GaIn3Sb4 (R3m) was studied in r²SCAN, where its formation energy equals -0.22 eV per atom.
6R-TaS2 (R3m (form 2) before relaxation) was studied in PBE+D3(BJ), where its formation energy equals -1.17 eV per atom. In experiments on TaS2 (hexagonal), the formation enthalpy is -354 kJ/mol (298 K).
Within GGA-PBEsol, Fe5Ni (C2/m) is found to have a formation energy of 0.04 eV per atom.
Within GGA-PBEsol, Zn2HgCdTe4 (Cm) (remark: doubtful: it includes the strain energy of another functional's geometry) is found to have a formation energy of -0.43 eV per atom.
Within GGA-PBE, trigonal BaSi2 (P-3m1) is found to have a formation energy of -0.37 eV per atom. Measurements on BaSi2 (Pnma) find a formation enthalpy of -140 kJ/mol (powder, Knudsen effusion vapour pressures).
Within GGA-PBEsol, half-Heusler NiScSb is found to have a formation energy of -0.95 eV per atom.
Within PBE+D4, rock-salt InN (Fm-3m) (remark: doubtful: it includes the strain energy of another functional's geometry) is found to have a formation energy of 0.13 eV per atom. Measurements on InN (P63mc) find a formation enthalpy of -4.2 kcal/mol (298 K).
Within GGA-PBE, MoWTaN3 (R3) is found to have a formation energy of -0.51 eV per atom.
Ni2SrC2 (Fddd) was studied in GGA-PBE, where its formation energy equals 0.26 eV per atom.
GeSiC2 (P3m1) was studied in optB86b-vdW (remark: doubtful: it includes the strain energy of another functional's geometry), where its formation energy equals 0.63 eV per atom.
LiHNb2O6 (R3) was studied in GGA-PBE, where its formation energy equals -2.20 eV per atom.
Ni2STe (P-6m2) was studied in GGA-PBE, where its formation energy equals -0.15 eV per atom.
SnGe2Si5 (R3m) was studied in GGA-PBE, where its formation energy equals 0.08 eV per atom.
Ni6CoMn (P4/mmm) was studied in PW91 (remark: doubtful: it includes the strain energy of another functional's geometry), where its formation energy equals -0.05 eV per atom.
Within PBE+U, NiSmO3 (Pnma) is found to have a formation energy of -2.47 eV per atom.
Within LDA, Ni3Co2Fe5 (P2/m) is found to have a formation energy of 0.00 eV per atom.